DFT results

With GGA-PBE, we obtain for SrAg₂ZrTe₄ (space group Cmm2) a ΔEf of -0.73 eV/atom.

Calculations on a sheet of PtS2 with HSEsol yield a theoretical bandgap of 2.61 eV.

With MACE-MPA-0 (machine-learned potential), we obtain for ZrPt₇Si₈ (space group Pm) an average volume per atom of 15.7 Å³/atom.

With r2SCAN+rVV10, we obtain for Ta₄WMo₃N₈ (space group C2/m) (+2.25% biaxial strain in the (010) plane) a density of electronic states g(E) within roughly 0.4 eV on either side of the Fermi level of 0.420 states/eV per atom.

With r²SCAN, we obtain for RbLiS₂ (space group P3m1) a theoretical direct band gap of 1.761 eV.

Calculations on bismuth oxyselenide (space group I4/mmm) (+1.5% shear strain between [100] and [001]) with GGA-PBE yield an average nearest-neighbor distance of 2.521 angstrom, a minimum first-shell coordination distance d_min of Se of 3.287 angstrom and a largest Se–ligand distance in the first coordination shell of 3.925 angstrom.

With GGA-PBE, we obtain for ZrTi3Si4 (space group Pm) (+0.5% biaxial strain in the (001) plane) a density of electronic states g(E) within roughly 0.2 eV on either side of the Fermi level of 0.315 states/eV per atom.

With GGA-PBEsol, we obtain for RbGeBrI₂ (space group Cm) a minimum first-shell coordination distance d_min of Rb of 3.758 angstrom and a largest Rb–ligand distance in the first coordination shell of 4.170 angstrom.

Calculations on hcp osmium (+3% biaxial strain in the (11-20) plane, other dimensions held) with SevenNet-l3i5 (machine-learned potential) (remark: without LO-TO splitting) yield an ω_max(Γ) of 153 cm⁻¹.

Calculations on YTi₄Cu₃O₁₂ (space group Im3̄) (+1.6% uniaxial strain along [111], other dimensions held) with GGA-PBE (remark: doubtful: the average over energy may be far from the value at the Fermi level itself, and can even change the other way) yield a DOS spin polarization near EF of -74.24 %.

Calculations on anatase (titanium(IV) oxide) with GGA-PBEsol yield an a of 3.773 angstrom, a lattice parameter c of 9.564 angstrom, a mass per unit volume of 3.896 g/cm³ and an average nearest-neighbor distance of 1.930 angstrom. When it is measured, a = 3.78, c = 9.52 Å (anatase) and the density is 3.89 g/cm³ (anatase).

Calculations on MnTi2O4 (space group Fd-3m) with GGA-PBEsol yield an average volume per atom of 10.8 Å³/atom.

With PET-MAD-S 1.6 (machine-learned potential), we obtain for Li₄ZrS₃O (space group Cmc2₁) (+0.8% uniaxial strain along [100]) an average volume per atom of 17.6 Å³/atom.

With DFT-LDA, we obtain for Cd₃ZnSe₄ (space group P4̄3m) an average volume per atom of 26.0 Å³/atom.

With r²SCAN, we obtain for Cs₂PbZnBr₆ (space group Pmm2) a harmonic average of the effective mass of holes over crystal directions of 0.300 m_e.

Calculations on Pb₄SSe₃ (space group P4/mmm) (-4.5% uniaxial strain along [001], other dimensions held) with GFN1-xTB (tight binding) (remark: without LO-TO splitting) yield an ω_max(Γ) of 287 cm⁻¹.

With PET-MAD-S 1.6+D3(BJ) (machine-learned potential), we obtain for HgZn₃S₂Se₂ (space group Pmm2) an average volume per atom of 22.3 Å³/atom.

With rVV10, we obtain for cobaltous chloride (space group P3̄m1) a mass per unit volume of 3.474 g/cm³, an average nearest-neighbor distance of 2.455 angstrom, an a of 3.564 angstrom, a lattice parameter c of 5.643 angstrom and an average Cl-site bond length (3 nearest neighbors) of 2.455 angstrom. Measurements on CoCl2 (C19, R-3m) find a density of 3.367 g/cm³.

Calculations on an ultrathin sheet of GeSb₂SeTe₃ with GGA-PBE (remark: doubtful) yield an E_vac − E_CBM of 5.16 eV.

With GGA-PBEsol, we obtain for BAl2As2Sb (space group Imm2) a softest optical mode frequency at q = 0 (negative if unstable) of 90.74 cm⁻¹ and a mean electronic dielectric constant ε∞ of 11.47.

With PET-OMat-S (machine-learned potential), we obtain for PbGe4Se2Te3 (space group I4mm) a ΔEf of -0.16 eV/atom.

With DFT-LDA, we obtain for Ga₃P₂As (space group I4̄m2) a ΔEf of -0.38 eV/atom.

With PBE+D3(BJ), we obtain for niobium oxydiiodide (space group C2) (-2% uniaxial strain along [001]) a largest Nb–ligand distance in the first coordination shell of 2.043 angstrom and an average transverse strain of 0.542 %.

Calculations on WMoSe₄ (space group P3̄m1) (at 1.5 GPa) with GFN1-xTB (tight binding) yield a theoretical bandgap of 0.91 eV. Experiment gives Mo0.5W0.5Se2 (monolayer, P63/mmc) an optical gap of 1.65 eV (monolayer, 12 K, photoluminescence).

With SevenNet-0 (machine-learned potential), we obtain for alpha-titanium (space group P6₃/mmc) (-2.4% biaxial strain in the (0001) plane) a strain energy per atom of 4.091 meV atom⁻¹ and an average in-plane stress (tensile positive) of -1.532 GPa.

With HSE06+D3(BJ), we obtain for Li2O (space group Fm-3m) (+2.4% biaxial strain in the (110) plane) (remark: doubtful: it includes the strain energy of another functional's geometry) a strain energy per atom of 17.91 meV atom⁻¹.

Calculations on LaInSb (space group I4₁md) (at 2 GPa) with r²SCAN yield an average volume per atom of 30.1 Å³/atom.

Calculations on Sn₂BiTaO₆ (space group Pmm2) with LAK (remark: doubtful: it includes the strain energy of another functional's geometry) yield a ΔEf of -1.87 eV/atom.

Calculations on K₂BiSbF₁₂ (space group Cmmm) with HSEsol yield a theoretical bandgap of 5.22 eV.

With GGA-PBEsol, we obtain for TaNbC₂ (space group Pmm2) (on the lattice of TaNbN2) a density of electronic states g(E) within roughly 0.2 eV on either side of the Fermi level of 0.709 states/eV per atom and an average electron speed at the Fermi level of 4.001 10⁵ m/s.

With MACE-MPA-0 (machine-learned potential), we obtain for GePb2O6 (space group C222) an average volume per atom of 23.6 Å³/atom.

Calculations on smithsonite (zinc(II) carbonate) (space group R3̄c) with WC yield an average volume per atom of 9.3 Å³/atom. Measurements on it find a volume of 9.39 Å³/atom (diffraction).